Calculations on In substituting for Sn in Ba2SnTiO6 (Fm-3m) (1 in 4) with LDA (remark: doubtful: it includes the strain energy of another functional's geometry) yield a substitution energy of 2.4 eV. Calculations on MoSeTe (P6_3mc) with HSE06@PBE yield a theoretical smallest direct gap of 1.775 eV. Calculations on BaZrAl4Si4 (P2/m) with PBE yield a density of 3.547 g/cm³, a mean distance to the nearest neighbour of 2.587 Å, a lattice constant a of 6.923 Å, a lattice constant b of 4.181 Å, a lattice constant c of 7.261 Å and a β of the conventional cell of 90.44 °. Calculations on a sheet of PbSnBr6 (R3) (2 ML) with PBE+D3(BJ) (remark: doubtful) yield an ionization potential of 7.0 eV. With r2SCAN+SOC, we obtain for vacancy-ordered double perovskite Cs2PtCl6 (Fm-3m) a volume of 31 Å³/atom. Experimentally, it has a volume of 29.41 Å³/atom (diffraction). With PBE, we obtain for a (10-11)-oriented surface of gray antimony (Sb) (10.8 Å thick) a mean distance to the nearest neighbour of 2.966 Å, a distance between the film's outermost nuclei of 8.956 Å and a shortest distance between two atoms of 2.960 Å. With PET-MAD-S 1.6 (machine-learned potential), we obtain for the (100) surface of NbSiAs (P4/nmm) (8.8 Å film) a surface energy of 2.0 J/m2. Calculations on gold at the nickel position (Au(Ni)) in RuNiAl2 (Fm-3m) (1 out of 8) with MS2 yield a density of states within about 0.4 eV of the Fermi level of 0.390 states/eV per atom. Calculations on neutral sulfur on the molybdenum site (S(Mo)) (site 1 of 2) in NbWMo2S8 (Pmm2) (cell size N_atoms = 24) with optB88-vdW yield a density of states within about 0.4 eV of the Fermi level of 0.382 states/eV per atom. Calculations on a sheet of Sb2Se2Te (R3m) (3 ML) with HSE06 (remark: doubtful) yield an ionization potential of 5.6 eV. Calculations on NaCu2 (Fd-3m) with LDA yield a density of states within about 0.4 eV of the Fermi level of 0.283 states/eV per atom. With rev-vdW-DF2, we obtain for a (100)-oriented surface of FeB-type HfSi (6.8 Å thick) (remark: doubtful) a density of states within about 0.2 eV of the Fermi level of 0.525 states/eV per atom.